Simulation summary

## LiLuPdSn (space group F-43m)
HSE results
mean atomic volume: 18.3 A^3/atom

## Si2GeC (space group P-4m2, No. 115)
PET-OMAD-S (machine-learned potential) results
mean atomic volume: 15.0 A^3/atom

## ordered Zn0.75Cd0.25Te (space group Amm2, No. 38)
PBEsol+D3 results
mean atomic volume: 31.0 A^3/atom

## Mg4RhZn (space group P4/mmm, No. 123)
SevenNet-l3i5 (machine-learned potential) results
mean atomic volume: 18.2 A^3/atom

## Zr2TiSiO8 (space group Imm2, No. 44)
rigid-ion Morse (force field) results
mean atomic volume: 11.2 A^3/atom

## CaTl2I4 (space group C2/m, No. 12)
MACE-MPA-0 (machine-learned potential) results
remark: doubtful: it relaxed to a cell whose proportions differ from the given one's by over 8%
mean atomic volume: 45.9 A^3/atom

## Ac4Se3STe2 (space group Cm, No. 8), +0.5% strain applied along the [010] axis
PET-MAD-S 1.6 (machine-learned potential) results
mean atomic volume: 35.6 A^3/atom

## KLiHgTe2 (space group I-4m2)
N12-SX results
mean atomic volume: 31.0 A^3/atom

## Al4BP5 (space group R3m, No. 160)
SevenNet-0 (machine-learned potential) results
mean atomic volume: 18.9 A^3/atom

## Ta5V (space group Cmmm), +0.75% biaxial strain in the (010) plane
HSE results
mean atomic volume: 17.5 A^3/atom

## Mg2SnPbPAs3 (space group P1, No. 1)
r²SCAN results
mean atomic volume: 27.7 A^3/atom

## NbNiAl2 (space group Pmmn, No. 59)
optB86b-vdW results
mean atomic volume: 14.7 A^3/atom

## Be2TeS (space group P2/m)
PBEsol+D3(BJ) results
mean atomic volume: 17.9 A^3/atom

## Ba3Sr (space group Pmm2)
mBEEF results
mean atomic volume: 65.6 A^3/atom

## Cu2ZnGeTe4 (space group I-42m)
MN15 results
mean atomic volume: 27.3 A^3/atom

## CoPdAu2In (space group P3m1, No. 156)
GGA-PBEsol results
remark: not the ground state
mean atomic volume: 17.6 A^3/atom

## SnSi3Ge6 (space group Cm)
r2SCAN+rVV10 results
mean atomic volume: 22.8 A^3/atom

## CdTi2C (space group R3m)
GGA-PBEsol results
mean atomic volume: 14.6 A^3/atom

## SrTiSi2O7 (space group Cmcm, No. 63), -0.75% strain applied along the [001] axis
r²SCAN results
mean atomic volume: 12.4 A^3/atom

## MgTe (space group Fm-3m, No. 225)
PBEsol+D3(BJ) results
mean atomic volume: 25.0 A^3/atom
expt.: MgTe (P63mc): volume = 32.42 Å³/atom (diffraction)

## L12 MnNi3, +2% strain applied along the [001] axis
HISS results
mean atomic volume: 11.7 A^3/atom
expt.: unstrained MnNi3 (Pm-3m): volume = 11.60 Å³/atom (diffraction)

## Ru2Pt (space group I4/mmm)
vdW-DF-C09 results
mean atomic volume: 14.1 A^3/atom

## Al4N2PAs (space group P3m1)
r²SCAN results
mean atomic volume: 15.5 A^3/atom

## B2NAs (space group P-4m2, No. 115), +0.8% strain applied along the [001] axis
HSE results
mean atomic volume: 9.5 A^3/atom

## RuAuZn2 (space group Fm-3m)
DFT-LDA results
mean atomic volume: 13.6 A^3/atom

## MgCu4Tl (space group F-43m, No. 216)
GGA-PBEsol results
mean atomic volume: 14.3 A^3/atom

## ordered Sn0.25Si0.75 (space group C2/m, No. 12)
DFT-LDA results
mean atomic volume: 22.7 A^3/atom

## Ca2In3GaTe8 (space group Pm, No. 6), (010)-plane biaxial strain: +1.2%
r²SCAN results
mean atomic volume: 34.8 A^3/atom

## Rb2CdF2Cl2 (space group I4/mmm)
AM05 results
mean atomic volume: 24.3 A^3/atom

## Sr2IrH5 (space group I4mm, No. 107), +1.2% strain applied along the [001] axis
r²SCAN results
mean atomic volume: 14.0 A^3/atom

## Mg4Sc4ZnCu (space group Cmmm, No. 65)
HSE results
mean atomic volume: 21.2 A^3/atom

## ordered Ta1.5Nb0.5Re (space group P4/mmm, No. 123)
SevenNet-0 (machine-learned potential) results
mean atomic volume: 17.1 A^3/atom